Simulation summary

B2 TiOs (space group Pm-3m)
functional: revTPSS
volume per atom: 14.4 Å^3/atom
experimental value: volume = 14.61 Å³/atom (diffraction)

Mo<sub>5</sub>Ge<sub>3</sub> (space group P6<sub>3</sub>/mcm)
functional: LDA
heat of formation: -0.07 eV atom⁻¹

layered LiVO<sub>2</sub> (space group R-3m)
functional: SCAN
volume per atom: 8.8 Å^3/atom

tetragonal PbTiO3 (space group P4mm), on the r2SCAN structure
functional: CAM-B3LYP
computed lowest direct bandgap: 6.87 eV

Cd<sub>2</sub>SiO<sub>4</sub> (space group Fddd)
functional: optB86b-vdW
polycrystalline shear modulus G: 41.2 GPa
Young's modulus of a randomly oriented polycrystal: 111 GPa
orientation-averaged Poisson's ratio: 0.348
elastic stiffness constant C<sub>11</sub>: 183 GPa
elastic stiffness constant C<sub>12</sub>: 66.3 GPa
elastic stiffness constant C<sub>13</sub>: 130 GPa

ZnAs<sub>2</sub> (space group P2<sub>1</sub>/c)
functional: r2SCANh
volume per atom: 23.2 Å^3/atom
experimental value: volume = 23.29 Å³/atom (diffraction)

kagome-staircase Ni<sub>3</sub>V<sub>2</sub>O<sub>8</sub>
functional: RPBE
volume per atom: 11.2 Å^3/atom
experimental value: volume = 10.74 Å³/atom (diffraction)

danburite (CaSi<sub>2</sub>B<sub>2</sub>O<sub>8</sub>)
functional: r2SCAN+D4
heat of formation: -3.02 eV atom⁻¹

MgAl<sub>2</sub>O<sub>4</sub> spinel (space group Fd-3m)
functional: B3LYP
volume per atom: 9.6 Å^3/atom
experimental value: volume = 9.45 Å³/atom (diffraction)

CsCu<sub>2</sub>I<sub>3</sub> (space group Cmcm)
functional: BLYP
remark: it relaxed far from the starting structure
heat of formation: -0.68 eV atom⁻¹

NiCO3 (space group R-3c)
functional: B3LYP
a: 4.635 Å
lattice parameter c: 14.975 Å
experimental value: a = 4.608, c = 14.805 Å (calcite type)

WB<sub>4</sub> (space group P6<sub>3</sub>/mmc)
functional: MS2
elastic stiffness constant C<sub>33</sub>: 1029 GPa
elastic stiffness constant C<sub>44</sub>: 74.0 GPa
elastic stiffness constant C<sub>66</sub>: 219 GPa